{"formula": "La2GeI2", "sg": "R-3m", "case": "at 2 GPa", "xc": "DFT-LDA", "volume [Å³/atom]": 33.5, "observed": "La2GeI2 (R-3m) at ambient pressure: volume 37.51 Å³/atom (diffraction)"}
{"formula": "Ni2MoTe6", "sg": "C2/m", "xc": "PBEsol+DMFT", "remark": "not the ground state; doubtful: the cells may differ in a second way, such as a distortion that only some of them made, so their differences needn't come from the stated change", "largest lasting moment of a d shell in the paramagnet [μB]": 1.540}
{"formula": "ZrSn2SSe5", "sg": "P3m1", "xc": "SCAN", "hole mass (harmonic mean over directions) [m_e]": 0.686}
{"formula": "zircon scandium vanadate", "case": "+1.5% biaxial strain in the (110) plane", "xc": "MACE-MPA-0 (machine-learned potential)", "volume [Å³/atom]": 12.4, "observed": "unstrained ScVO4 (I41/amd): volume 11.72 Å³/atom (diffraction)"}
{"formula": "FeInPb", "sg": "Ima2", "xc": "r2SCAN meta-GGA", "density of states within about 0.2 eV of the Fermi level [states/eV per atom]": 0.488, "spin polarisation near the Fermi level [%]": -32.83, "largest spin moment on one atom [μB]": 2.684}
{"formula": "Ta2Co2Al", "sg": "P4/mbm", "case": "+3% biaxial strain in the (001) plane, other dimensions held", "xc": "DFT-LDA", "remark": "doubtful: the k-mesh, or the interpolation on it, may be too coarse", "density of states within about 0.2 eV of the Fermi level [states/eV per atom]": 0.666}
{"formula": "In4B2N3As3", "sg": "P3m1", "xc": "TM", "calculated band gap [eV]": 0.00}
{"formula": "FeCoNi2B4", "sg": "Pm", "case": "+1.5% uniaxial strain along [100]", "xc": "GGA-PBEsol", "volume [Å³/atom]": 7.7}
{"formula": "YPdAl5", "sg": "P4/mmm", "xc": "GGA-PBEsol", "bulk modulus [GPa]": 96}
{"formula": "Mn5Fe2Ni7", "sg": "P4/mmm", "case": "+1.2% biaxial strain in the (001) plane", "xc": "GGA-PBEsol", "strain normal to the (001) plane [%]": -1.334}
{"formula": "FeCoNi2", "sg": "I4/mmm", "case": "+1.2% biaxial strain in the (001) plane", "xc": "optPBE-vdW", "net moment [μB/atom]": 1.41}
{"formula": "BaHgSn", "sg": "P6_3/mmc", "xc": "HSE06 hybrid DFT", "calculated band gap [eV]": 0.00}
{"formula": "CsK2Au3Sb2", "sg": "R-3m", "xc": "HSE12", "onset of strong absorption (10 per μm) [eV]": 2.245, "reflectance at 589 nm [%]": 34.64, "refractive index at 589 nm": 3.840, "extinction coefficient at 589 nm": 0.273, "refractive index at 193 nm": 1.232, "extinction coefficient at 193 nm": 1.249}
{"formula": "TiMnO4", "sg": "P2_1/c", "case": "+2% biaxial strain in the (001) plane, other dimensions held", "xc": "r2SCAN meta-GGA", "mean distance to the nearest neighbour [Å]": 1.910, "shortest distance from Mn to its first shell of neighbours [Å]": 1.896, "longest distance from Mn to its first shell of neighbours [Å]": 1.953}
{"formula": "YCuSe2", "sg": "C2/m", "xc": "HSE06 hybrid DFT", "bulk modulus [GPa]": 51}
{"formula": "Rh2Co", "sg": "Cm", "case": "spins parallel", "xc": "DFT-LDA", "net moment [μB/atom]": 0.72}
{"formula": "Ti4TaCrGe4", "sg": "P3m1", "xc": "GGA-PBEsol", "net moment [μB/atom]": 0.26}
{"formula": "Hf2TiO5", "sg": "Cmc21", "case": "at 2 GPa", "xc": "r2SCAN+D3(BJ)", "largest spin moment on one atom [μB]": 1.311}
{"formula": "Hf5Mo4", "sg": "P-3m1", "xc": "AM05", "energy of formation [eV/atom]": -0.03}
{"formula": "Ti2ZrMoS8", "sg": "P2/m", "xc": "DFT-LDA", "density of states within about 0.4 eV of the Fermi level [states/eV per atom]": 0.453, "largest spin moment on one atom [μB]": 0.001}
{"formula": "Lu8O8H7F", "sg": "R3m", "case": "at 10 GPa", "xc": "r2SCAN+SOC", "mean electron mass [m_e]": 0.86}
{"formula": "BaAuP", "sg": "I-4m2", "xc": "HISS", "lowest optical phonon at the zone centre (negative if imaginary) [cm⁻¹]": 47.86}
{"formula": "Ti2ReIr2CoAl2", "sg": "P-4m2", "xc": "HSE06 hybrid DFT", "calculated band gap [eV]": 0.00}
{"formula": "half-Heusler TiPtGe", "xc": "rSCAN", "mean electron mass [m_e]": 0.56}
{"formula": "YPd5Al2", "sg": "I4/mmm", "case": "at 5 GPa", "xc": "r2SCAN meta-GGA", "density of states within about 0.2 eV of the Fermi level [states/eV per atom]": 0.250}
{"formula": "MgCdZnSe2S", "sg": "P2_1", "xc": "r2SCAN meta-GGA", "energy relative to the C2 order [meV/atom]": -1.592}
{"formula": "HfNi4Cd", "sg": "F-43m", "xc": "SevenNet-l3i5 (machine-learned potential)", "bulk modulus [GPa]": 195}
{"formula": "TiGeSe", "sg": "P4/nmm", "case": "-0.5% uniaxial strain along [100]", "xc": "r2SCAN meta-GGA", "energy relative to the unstrained cell [meV/atom]": 0.287, "uniaxial stress, positive in tension [GPa]": -0.969}
{"formula": "Sr2Cu2MgO2Se2", "sg": "I4/mmm", "xc": "GGA-PBEsol", "density [g/cm³]": 5.825, "mean distance to the nearest neighbour [Å]": 2.353, "lattice constant a [Å]": 4.043, "lattice constant c [Å]": 18.01, "mean distance from the Mg site to its 4 nearest neighbours [Å]": 2.022}
{"formula": "Ba2Pd3P3", "sg": "Immm", "xc": "HSE06 hybrid DFT", "calculated band gap [eV]": 0.00}
{"formula": "MnFeZrGe2", "sg": "I-4m2", "case": "at 6 GPa", "xc": "GGA-PBEsol", "net moment [μB/atom]": 0.71}
{"formula": "Rb3OsS4", "sg": "I4/mmm", "xc": "SCAN+rVV10", "density of states within about 0.2 eV of the Fermi level [states/eV per atom]": 0.459, "spin polarisation near the Fermi level [%]": 59.53, "largest spin moment on one atom [μB]": 0.790}